First-principles data

| compound | symmetry | case | experiment | functional | remark | result |
|---|---|---|---|---|---|---|
| alpha-quartz germanium oxide | - | - | GeO2 (phase not stated): static permittivity 7.44 (in the basal plane, 298 K, infrared) | PBE | - | static dielectric constant ε0 6.3 |
| GeSi4C | Cm | - | - | PET-MAD-S 1.6 (machine-learned potential) | - | B0 109 GPa |
| HfSiS | P4/nmm | - | a = 3.52, c = 8 Å (tetragonal PbFCl type) | PBEsol | doubtful | lattice constant c 7.974 Å |
| Sc₃In₅BAl₃N₁₂ | P31m | - | - | PBEsol | - | B0 160 GPa |
| Cd₂Zn₂SnGeO₈ | Pmm2 | - | - | HSE06 | doubtful: it includes the strain energy of another functional's geometry | mixing energy relative to CdZnSnO₄ and CdZnGeO₄ in the Pmma structure 8.159 meV per atom |
| niobium iridium silicide (NbIrSi) | Pnma | (001) face, 14.5 Å thick film | - | PET-OMat-S (machine-learned potential) | - | surface energy 2.63 J/m² |
| GeSb2SeTe3 | R3m | - | - | rVV10 | - | volume per atom 31.2 A^3/atom |
| L12 Fe3Ni | Pm-3m | (111) surface, 4.1 Å film | - | MEAM (force field) | - | surface energy 1.98 J/m² |
| Si₃C (110) surface | Imm2 | 9.7 Å thick film | - | Tersoff (force field) | - | surface energy 2.15 J/m² |
| MnP-type nickel monosilicide (001) surface | Pnma | 8.3 Å thick film | - | PBE | doubtful: it includes the strain energy of another functional's geometry | surface energy 1.96 J/m² |
| intermetallic WMo (010) surface | Cmme | 4.4 Å thick film | - | PBEsol | - | average nearest-neighbour interatomic distance 2.562 Å; z_max − z_min of the slab's atomic positions 2.081 Å; minimum atomic pair distance r_min 2.518 Å |
| L12 Pt₃Al (111) surface | - | 8.9 Å thick film | - | PBE | - | near-Fermi-level density of states (DOS, window half-width ≈ 0.2 eV) 0.868 states/eV per atom |